Simulation summary

[HSE06] cubic perovskite SrFeO3 in Pm-3m, -3% biaxial strain in the (110) plane: V/N = 10.8 Å³ per atom
[r2SCAN] CdLa3O in Pm-3m, -1% uniaxial strain along [110]: V/N = 26.2 Å³ per atom
[PET-OMat-S (machine-learned potential)] YAu2Si2 in I4/mmm: V/N = 18.7 Å³ per atom
[LDA] tantalum nitride in P-62m, biaxially strained by +1.6% in the (0001) plane: V/N = 11.4 Å³ per atom [expt.: unstrained TaN (P-62m): volume 11.34 Å³/atom (diffraction)]
[MACE-MPA-0 (machine-learned potential)] Ag2Au2SnSb in P4mm: V/N = 21.2 Å³ per atom
[HSE06+D3] SnI3 in C2/m: V/N = 53.0 Å³ per atom
[SCAN+rVV10] Au2In2BiSb in P-4m2, biaxially strained by +1% in the (001) plane: V/N = 25.0 Å³ per atom
[SOGGA] TeO2 in Fdd2, +2% uniaxial strain along [010] (remark: doubtful: it relaxed to a cell whose proportions differ from the given one's by over 8%): V/N = 15.2 Å³ per atom [expt.: unstrained TeO2 (P41212): volume 14.66 Å³/atom (diffraction)]
[HSE06] BaLaCoSe4 in I4mm: V/N = 25.9 Å³ per atom
[r2SCAN] ZnS in P3m1, -1% biaxial strain in the (11-20) plane: V/N = 19.3 Å³ per atom [expt.: unstrained ZnS (10-layer polytype, P63mc): volume 19.76 Å³/atom (diffraction)]
[rMS-RPBEl] Sc2InAlN4 in R-3m, +1.5% biaxial strain in the (0001) plane: V/N = 11.4 Å³ per atom
[r²SCAN+SOC] AgZnGe in F-43m: V/N = 18.8 Å³ per atom
[r2SCAN] KLaSSe in R3m: V/N = 30.8 Å³ per atom
[MS-B86bl] palladium tetrafluoride in Fdd2 (remark: doubtful: it relaxed to a cell whose proportions differ from the given one's by over 8%): V/N = 13.9 Å³ per atom [expt.: volume 12.57 Å³/atom (diffraction)]
[PET-OMAD-S (machine-learned potential)] ZrAuGa in F-43m: V/N = 20.1 Å³ per atom
[optB88-vdW] Au3SF2 in Immm: V/N = 17.2 Å³ per atom
[r2SCAN] BaAgBi in P63/mmc: V/N = 33.5 Å³ per atom [expt.: volume 32.39 Å³/atom (diffraction)]
[PBEsol] ZrTiC in C2/m: V/N = 14.8 Å³ per atom
[HSE06] Ir2SbAsTe2 in Pm: V/N = 21.6 Å³ per atom
[rVV10] Sn2TiS3Se3 in P3m1, at 2 GPa: V/N = 22.8 Å³ per atom
[r2SCAN] Cd2Zn3S4Se in I-4m2: V/N = 22.3 Å³ per atom
[HSE06+D3] SnCl3 in R-3: V/N = 37.4 Å³ per atom
[LDA] cubic potassium tantalate, -1% axial strain in the [111] direction: V/N = 12.3 Å³ per atom [expt.: unstrained KTaO3 (Pm-3m): volume 12.69 Å³/atom (298 K, diffraction)]
[PET-OMat-S (machine-learned potential)] Ti2WNi in Fm-3m: V/N = 14.7 Å³ per atom